DFT results

We ran DFT-PBEsol on ZnGeH6 (space group R-3) and found that its volume is 10.2 Å³/atom.
We ran DFT-r2SCAN on VPO5 (space group P4/nmm) (started as P4/nmm) and found that its single-crystal elastic constant C33 is 35.42 GPa, its single-crystal elastic constant C44 is 23.82 GPa, its Poisson's ratio (Hill) is 0.231, its longitudinal acoustic velocity (polycrystalline average) is 6.231 km/s, its aggregate shear-wave velocity V$_S$ is 3.684 km/s and its elastic Debye temperature θ$_D$ is 537.4 K.
We ran PBEsol+DMFT on MgMnCoPt intermetallic (space group P$\bar{4}$2m) and found that its computed band gap E$_g$ is 0.00 eV.
When Au$_2$SnBi intermetallic (space group P$\bar{6}$m2) (50% unlike-species pairs, P$\bar{6}$m2 ordering) is calculated with DFT-r2SCAN, the volume is 24.5 Å³/atom.
We ran DFT-r2SCAN on Y5Ga3N8 (space group C222) (on the lattice of Sc5Ga3N8) and found that its nearest-neighbor distance averaged over all atoms is 2.097 Å and its avg. NN distance at the Y site (6 neighbors) is 2.251 Å.
We ran rVV10 on C5H4N2O3S2 (space group P-1) (remark: without LO-TO splitting) and found that its highest phonon wavenumber at q = 0 (without LO–TO splitting) is 3423 cm^-1.
We ran DFT-PBEsol on wolframite-type MnMoO$_4$ ((001) biaxial strain, ε = -0.75%) and found that its volume is 10.8 Å³/atom. In the lab, unstrained MnMoO4 (C2/m) shows a volume of 14.23 Å³/atom (diffraction).
When Sc$_2$PtCu$_2$ intermetallic (space group I4/mmm) is calculated with DFT-r2SCAN, the volume is 16.0 Å³/atom.
We ran r2SCAN-L on C$_{10}$H$_4$Br$_4$N$_2$ (space group Cc) (pressure: 6 GPa) and found that its computed band gap E$_g$ is 2.86 eV.
When ordered CdSe$_{0.2}$Te$_{0.8}$ (space group I$\bar{4}$m2) is calculated with WC, the computed band gap E$_g$ is 0.44 eV. Measurements on CdSe0.2Te0.8 (alloy, F-43m) find a band gap of 1.43 eV (photoluminescence).
We ran mBEEF on Pt$_2$Ni$_3$Pb$_4$ intermetallic (space group P3m1) (pressure: 6 GPa) and found that its average DOS within approximately ±0.2 eV of the Fermi level is 0.469 states/eV per atom.
We ran DFT-r2SCAN on RhNi3Cu4 (space group I4/mmm) (at 20 GPa) and found that its net magnetic moment μ is 0.24 μ_B/atom.